DFT results

Na4CuAgCl6 [#65]; MACE-MPA-0 (machine-learned potential); volume 22 Å³ per atom
SrPt2CuGa [I-4m2]; SevenNet-0 (machine-learned potential); volume 20 Å³ per atom
A15 V3Ir; PBEsol; volume 13 Å³ per atom [observed: volume 13.70 Å³/atom (diffraction)]
MoReS3Te [#6]; r²SCAN+D3(BJ); volume 20 Å³ per atom
BaSrCa2Bi2S [Fmm2]; r²SCAN; volume 35 Å³ per atom
Ta2O5 [C2/m]; PET-OMat-S (machine-learned potential); volume 19 Å³ per atom [observed: Ta2O5 (Pmmm): volume 12.73 Å³/atom (diffraction)]
Ba3Bi2 [P-3m1]; MACE-MPA-0 (machine-learned potential); volume 48 Å³ per atom
CaY2Au3 [#123]; PET-OMat-S (machine-learned potential); volume 24 Å³ per atom
Rb2K4SbBi [#38]; r²SCAN; volume 47 Å³ per atom
NiPd5InSn [Amm2]; MACE-MPA-0 (machine-learned potential); volume 16 Å³ per atom
AuCu2NiSn2 [#12]; PBEsol; volume 16 Å³ per atom
Cu2Co2TiSnSe8 [#12]; PBEsol; volume 19 Å³ per atom
BaPtSn3 [#42]; HSE06; volume 27 Å³ per atom
HfVO4 [#12]; r²SCAN; volume 13 Å³ per atom
InAlS2 [C2/m]; r²SCAN; volume 25 Å³ per atom
ordered Ga0.25Al0.75Sb0.25P0.25As0.5 [#38]; PET-OMat-S (machine-learned potential); volume 24 Å³ per atom
Cr2CuC [Pmmn]; PET-OMat-S (machine-learned potential); volume 11 Å³ per atom
SrCu2Sn2 [#2]; PBEsol; volume 22 Å³ per atom
CaLa2Pt2 [#127]; PBEsol; volume 25 Å³ per atom
HfSTe [#6]; rev-vdW-DF2; volume 27 Å³ per atom
Ru5Pt [#187]; r²SCAN; volume 14 Å³ per atom
CuZnGaS3 [#8]; PBEsol; volume 19 Å³ per atom
BiSbS2I2 [Pmn21]; r²SCAN+D3(BJ); volume 31 Å³ per atom
HfTa5Mo4 [#123]; MACE-MPA-0 (machine-learned potential); volume 17 Å³ per atom
Y3LuSi4 [#8]; PET-MAD-S 1.6 (machine-learned potential); volume 21 Å³ per atom
Ca3PdGa3Sn2 [#189]; r²SCAN; volume 23 Å³ per atom
TiRhSi [#62]; TM; volume 14 Å³ per atom
Cd2Hg2ZnSe5 [Cm]; r²SCAN; volume 28 Å³ per atom
MgVO3 [Cmcm]; PET-OMat-S (machine-learned potential); volume 15 Å³ per atom [observed: MgVO3 (Cmmm): volume 13.88 Å³/atom (diffraction)]
Hf2TaTiO8 [#21]; SevenNet-l3i5 (machine-learned potential); volume 14 Å³ per atom
MgCd2Te3 [Cc]; r²SCAN; volume 35 Å³ per atom
TaMoRuCo4Rh [#38]; SOGGA; volume 12 Å³ per atom